First-principles data

Q: What does r2SCAN+SOC give for Rb2Pb2S3 (C2/m)?
A: The cell volume per atom is 33.4 Å^3/atom.

Task: estimate the TM result for TaNb3RuN5 (tantalum niobium ruthenium nitride) (P3m1, no. 156).
Answer: cell volume per atom 10.8 Å^3/atom

Q: What does GFN1-xTB (tight binding) give for MoWSSe3 (P3m1, no. 156) (remark: doubtful: it relaxed to a cell whose proportions differ from the given one's by over 8%)?
A: The cell volume per atom is 18.7 Å^3/atom.

Task: estimate the DFT (LDA) result for HfZr2TaN4 (hafnium zirconium tantalum nitride) (P3m1, no. 156).
Answer: cell volume per atom 11.0 Å^3/atom

Q: What does DFT (r2SCAN) give for ordered Ga0.6Al0.4P (I-4m2, no. 119)?
A: The cell volume per atom is 20.4 Å^3/atom.

Q: What does DFT (LDA) give for Rb2CdF4 (rubidium cadmium fluoride) (I4/mmm, no. 139) ((001) biaxial strain, ε = -0.8%)?
A: The cell volume per atom is 17.8 Å^3/atom.

Q: What does hybrid DFT (HSE06) give for Rb2NaP (rubidium sodium phosphide) (P63/mmc, no. 194) ((0001) biaxial strain, ε = +0.75%)?
A: The cell volume per atom is 34.4 Å^3/atom.

Q: What does vdW-DF3-opt1 give for Cd3Zn3S2Se4 (P3m1)?
A: The cell volume per atom is 24.0 Å^3/atom.

Q: What does DFT (r2SCAN) give for Zr2TiSi6 (C222)?
A: The cell volume per atom is 15.8 Å^3/atom.

Task: estimate the rev-vdW-DF2 result for ordered Mg0.25Cd0.75S (P-43m, no. 215).
Answer: cell volume per atom 24.8 Å^3/atom

Task: estimate the DFT (LDA) result for La2InTe (lanthanum indium telluride) (P4/mmm, no. 123).
Answer: cell volume per atom 32.3 Å^3/atom

Task: estimate the DFT (r2SCAN) result for In6PAs5 (P-4m2, no. 115).
Answer: cell volume per atom 28.0 Å^3/atom

Task: estimate the hybrid DFT (HSE06) result for MgGa2Se4 (magnesium gallium selenide) (P-42m, no. 111).
Answer: cell volume per atom 25.6 Å^3/atom

Q: What does DFT (r2SCAN) give for HfPtSi (hafnium platinum silicide) (Imm2, no. 44)?
A: The cell volume per atom is 16.5 Å^3/atom.
In the lab, HfPtSi (Pnma) shows a volume of 15.91 Å³/atom (diffraction).

Q: What does DFT (LDA) give for ordered CuBr0.5I0.5 (P42cm, no. 101)?
A: The cell volume per atom is 23.8 Å^3/atom.

Task: estimate the DFT (PBEsol) result for AlInNi2Pt2Ti2 (P-4m2, no. 115) (uniaxially strained by -0.5% along [001]).
Answer: cell volume per atom 14.5 Å^3/atom